DFT results

- tetragonal Co4 Fe5 Mn1 (space group P4/mmm): DFT (PBE) (remark: doubtful) density of states within about 0.2 eV of the Fermi energy 0.802 states/eV per atom
- tetragonal Hf1 O6 Sr2 Ti1 (space group P4/mmm): r2SCAN meta-GGA formation energy from the elements -3.52 eV per atom
- BaCaTi2O6 (space group Amm2), -1% biaxial strain in the (001) plane: DFT (PBE) calculated Eg (direct) 2.666 eV
- MoRu (space group P-6m2): DFT (PBE) atomic volume 14.9 A^3/atom
- CsAgO (space group I4/mmm): TPSS (remark: doubtful) orientationally averaged effective hole mass (harmonic average) 2.541 mₑ
- PbCaTi2O6 (space group P4/mmm): mBJ orientationally averaged effective hole mass (harmonic average) 0.572 mₑ
- monoclinic Al4 As2 P1 Sb1 (space group Pm): PBE+D3 calculated VBM–CBM gap 0.76 eV
- orthorhombic In2 S1 Se1 (space group Pmn2₁): GLLB-SC calculated Eg (direct) 2.394 eV
- hexagonal Ge1 Mn1 Pd1 (space group P6̄2m), magnetic ordering: ferromagnetic: DFT (PBE) a 6.743 Å, cell length c 3.474 Å, mass per unit volume 8.521 g/cm³, mean distance to the closest neighbouring atom 2.555 Å; vs measured: Ge1 Mn1 Pd1 (P-62m): a = 6.645 Å
- Na3Li2Cl5 (space group C2/m): AM05 atomic volume 20.6 A^3/atom
- CsCl-type cobalt aluminide: DFT-LDA atomic volume 11.0 A^3/atom
- trigonal Cr1 Fe1 Te2 (space group P3̄m1): SevenNet-l3i5 (machine-learned potential) atomic volume 20.5 A^3/atom
- monoclinic Cd1 Ge2 O4 Sn1 (space group Cm): DFT-LDA (remark: doubtful: it includes the strain energy of another functional's geometry) formation energy from the elements -1.26 eV per atom
- tetragonal Cr1 Nb1 O10 Te2 (space group P4): CHGNet 0.3.0 (machine-learned potential) lowest zone-centre optic mode frequency (negative when imaginary) -106.5 cm^-1
- orthorhombic Fe2 La1 Lu1 Mg2 (space group Pnma): DFT (PBE) atomic volume 21.4 A^3/atom
- orthorhombic Hf1 Si4 Ti3 (space group Pmc2₁): r2SCAN meta-GGA formation energy from the elements -0.80 eV per atom
- monoclinic Co1 Hf1 Ni2 Si4 (space group Pm): DFT (PBEsol) atomic volume 12.8 A^3/atom
- Hf1 S1 Se1, atomically thin sheet: HSEsol electron affinity (EA) 4.92 eV
- monoclinic Al2 Ga1 In1 O6 (space group Pm): PBE+D3(BJ) electron band mass 0.40 mₑ
- BN (space group P63/mmc), -1% biaxial strain in the (0001) plane: vdW-DF-cx lowest zone-centre optic mode frequency (negative when imaginary) 38.95 cm^-1
- tetragonal Cu1 K1 N2 Nb1 (space group P4̄m2): SevenNet-0 (machine-learned potential) lowest zone-centre optic mode frequency (negative when imaginary) -51.73 cm^-1
- tetragonal Al1 Ga4 N5 (space group I4̄): HSE06@PBE calculated Eg (direct) 3.521 eV; vs measured: Al0.2Ga0.8N (alloy, P63mc): optical gap 3.88 eV (film, 298 K, n-type, on sapphire, transmission cut-off near 320 nm, optical transmission)
- hexagonal Cl2 Mo1 Sb2 W1 (space group P6̄m2): DFT (PBE) density of states within about 0.2 eV of the Fermi energy 0.855 states/eV per atom
- Pb2Sb2O7 (space group Fd-3m): PET-MAD-S 1.6 (machine-learned potential) atomic volume 14.0 A^3/atom; vs measured: volume 12.78 Å³/atom (diffraction)